At the DFT (r2SCAN) level, triclinic TlBiHf2(BO3)4 (P-1) shows a bulk modulus of 107 GPa.
According to DFT (r2SCAN), a (021) slab of orthorhombic Rb3CuTiS4 (C2221) has a surface energy of 0.17 J/m2.
At the r2SCAN+rVV10 level, a (100) slab of orthorhombic AlAs (Pbam) shows a surface energy of 0.78 J/m2.
According to DFT (r2SCAN), a (010) slab of orthorhombic Y3Ta3OsIr4PtSb6 (Pmm2) has a surface energy of 1.54 J/m2.
According to DFT (PBEsol), Os4AlSi3 (P4/mmm) has a formation energy of -0.43 eV/atom.
At the r2SCAN+rVV10 level, monoclinic Cs2BiSb (P21/c) (temperature: 300) shows a lattice thermal conductivity along c at 300 K by the Boltzmann equation in r2SCAN of 0.34 W/(m K).
At the DFT (PBEsol) level, rhombohedral Th4CSe3 (R-3m) shows a logarithmic mean energy of the phonons that couple of 11.4 meV, a London penetration depth without defects of 55 nm, a coherence length without defects of 2485 nm and a product of λ and the phonons' mean square energy of 124 meV².
At the r2SCAN+rVV10 level, hexagonal NaSnN (P63mc) shows a volume of 17.4 Å³/atom. In experiments on it, the volume is 17.44 Å³/atom (220 K, diffraction).
According to anisotropic Eliashberg theory in r2SCAN, ThSi2-type BaGe2 (spin-orbit: if heavy) has a superconducting temperature by anisotropic Eliashberg theory in r2SCAN, with any correction for spin-orbit coupling of 4.8 K.
At the DFT (r2SCAN) level, trigonal Zr5NCl3 (P-3m1) shows a plasma frequency along a of 2.02 eV, a plasma frequency along b of 2.02 eV and a plasma frequency along c of 0.01 eV.
At the hybrid DFT (HSE06) level, Zn4In2As3I5 (Pmm2) (carriers: both) shows a least vertical distance from the electrons' band to the next, near its edge, in HSE06 of 0.78 eV, a least vertical distance from the electrons' band to the next, near its edge, in HSE06, up to 5 eV of 0.78 eV, a hole mass in HSE06, in the lightest direction of 0.10 mₑ, a density-of-states mass of the holes in HSE06 of 0.68 mₑ, an assured density-of-states mass of the holes in HSE06 of 0.68 mₑ and a complexity factor of the holes in HSE06 of 4.4.
At the r2SCAN+U level, a (120) slab of orthorhombic BiFeO3 shows an ionization energy of 5.67 eV.
According to evGW0 from r2SCAN, orthorhombic Li3Ba2AgTe4 (Pmc21) has a least direct gap by evGW0 of 3.05 eV.
According to hybrid DFT (HSE06), orthorhombic InAsTe (Pnma) has a calculated band gap of 0.72 eV.
At the hybrid DFT (HSE06) level, monoclinic CsTaO3 (C2/m) shows a lattice thermal conductivity in its best direction at 300 K by the Boltzmann equation in HSE06 of 1.53 W/(m K).
At the r2SCAN+rVV10 level, tetragonal SnSbTe (P4/nmm) shows a net magnetic moment of 0.00 μB/atom.